Task: estimate the OFR2 result for orthorhombic CdSnZn$_{2}$Te$_{4}$ (#40).
Answer: calculated band gap E$_{g}$ 0.45 eV

Q: What does PBEsol give for SrZnSi (P-6m2)?
A: The electronic DOS in a window of about ±0.2 eV centered on the Fermi energy is 0.379 states/eV per atom, the average electron speed at the Fermi level is 4.194 10⁵ m/s, the Hill-averaged shear modulus G$_{H}$ is 39.94 GPa, the Hill Young's modulus E$_{H}$ is 96.57 GPa, the elastic modulus C$_{11}$ is 131.2 GPa and the elastic modulus C$_{12}$ is 35.12 GPa.

Task: estimate the PET-OMat-S (machine-learned potential) result for tetragonal Ir$_{3}$Au (#123).
Answer: Hill-averaged shear modulus G$_{H}$ 104.5 GPa, Hill Young's modulus E$_{H}$ 275.5 GPa, energy relative to the I4/mmm phase -135.6 meV per atom, ν$_{VRH}$ 0.319, isotropic aggregate V$_{P}$ 4.329 km/s and v$_{t}$ (polycrystal) 2.233 km/s

Q: What does rev-vdW-DF2 give for 3R-WS$_{2}$ (#160) (uniaxial strain ε = +1% along [1-100])?
A: The calculated band gap E$_{g}$ is 0.96 eV.
In experiments on unstrained WS2 (3R, R3m), the optical gap is 2.07 eV.

Q: What does vdW-DF-C09 give for cubic Sc$_{2}$RuPt (#225)?
A: The atomic volume is 16.4 Å³ per atom.

Q: What does PBEsol give for hexagonal RuNi$_{3}$SiGe (#187)?
A: The E$_{f}$ is -0.31 eV atom⁻¹.

Task: estimate the PBEsol result for orthorhombic FePt$_{3}$ (#63) (remark: not the ground state).
Answer: atomic volume 14.3 Å³ per atom
In the lab, FePt3 (Pm-3m) shows a volume of 14.42 Å³/atom (diffraction).

Task: estimate the r2SCAN result for tetragonal Y$_{2}$Ga$_{2}$Ti$_{2}$N (#139).
Answer: electronic DOS in a window of about ±0.2 eV centered on the Fermi energy 0.801 states/eV per atom

Q: What does SevenNet-l3i5 (machine-learned potential) give for tetragonal BaSrZrS$_{4}$ (#107)?
A: The E$_{f}$ is -1.85 eV atom⁻¹.

Task: estimate the PET-OMAD-S (machine-learned potential) result for hexagonal Sr$_{2}$Zn$_{3}$Al (#187).
Answer: frequency of the lowest Γ-point optical mode (negative values denote imaginary frequencies) 77.27 cm⁻¹

Q: What does HSE06 give for W2IrRh3Al2 (Cmcm) (remark: doubtful: it includes the strain energy of another functional's geometry)?
A: The E$_{f}$ is -0.77 eV atom⁻¹.

Q: What does r2SCAN give for beta-BBO (BaB$_{2}$O$_{4}$) (uniaxial ε_[0001] = +2%, ε$_{⊥}$ = 0)?
A: The strain energy E$_{s}$ is 0.904 meV per atom and the uniaxial stress (+ tensile, − compressive) is 1.014 GPa.